First-principles data

BEEF-vdW gives rhombohedral Ag3CuSe2 (space group R32, No. 155) (-1.5% biaxial strain parallel to (11-20)) a density of states within about 0.2 eV of the Fermi level of 0.065 states/eV per atom, an energy relative to the unstrained cell of 2.387 meV/atom and a mean in-plane stress, positive in tension of -1.113 GPa. LDA predicts that tetragonal Hf3Te2 (space group I4/mmm, No. 139) (uniaxial strain ∥ [100]: +2.25%, transverse dimensions constant) has a theoretical band gap of 0.00 eV. r²SCAN predicts that monoclinic ordered ScSi1.5Ge0.5 (space group Pm, No. 6) has a volume of 17.3 Å³ per atom. As measured, CuGeO3 (orthorhombic, Pmma) has a highest zone-centre phonon of 880 cm⁻¹ (powder, 300 K, FT-Raman spectroscopy). SevenNet-l3i5 (machine-learned potential) gives CuGeO3 (space group R3c) (remark: without LO-TO splitting) a highest zone-center phonon of 616 cm⁻¹. MACE-MPA-0 (machine-learned potential) gives rhombohedral MgSc4Ir2 (space group R-3m, No. 166) an elastic constant C44 of 36.75 GPa, a Poisson's ratio (Hill average) of 0.398, a longitudinal speed of sound in a polycrystal of 4.180 km/s, a transverse speed of sound in a polycrystal of 1.723 km/s and an elastic Debye temperature of 214.5 K. Measurements on unstrained AgGaO2 (β, cristobalite structure, Pna21) find a band gap of 2.18 eV. HSE06 predicts that beta-AgGaO2 (+3.6% [001]/[010] shear strain) has a theoretical smallest direct gap of 1.933 eV, a median energy of the optical transitions of 9.708 eV, an energy relative to the unstrained cell of 1.680 meV/atom and a shear stress of 1.083 GPa. SCAN+rVV10 predicts that AgZn4As3 (space group R-3m) has a density of states within about 0.2 eV of the Fermi level of 0.089 states/eV per atom. HSE06 gives cubic K3AsS4 (space group I-43m, No. 217) (with the lattice vectors of Rb3AsS4) a theoretical smallest direct gap of 3.450 eV and a hole mass (harmonic mean over directions) of 1.766 m_e. r²SCAN predicts that cubic ordered GaAs0.75Sb0.25 (space group P-43m, No. 215) has a shear modulus (Hill average) of 43.27 GPa, a Young's modulus (Hill average) of 106.7 GPa, an elastic constant C11 of 107.4 GPa, an elastic constant C12 of 46.16 GPa and an elastic constant C44 of 54.54 GPa. r²SCAN gives tetragonal Ti2FePd9 (space group P4/mmm, No. 123) a formation energy of -0.51 eV per atom. optB88-vdW gives orthorhombic Ta3O8 (space group Pmma, No. 51) (+1.5% axial strain in the [010] direction) a density of states within about 0.4 eV of the Fermi level of 0.437 states/eV per atom. r²SCAN-L gives tetragonal AgTlSiSe4 (space group I-4, No. 82) a formation energy of -0.34 eV per atom.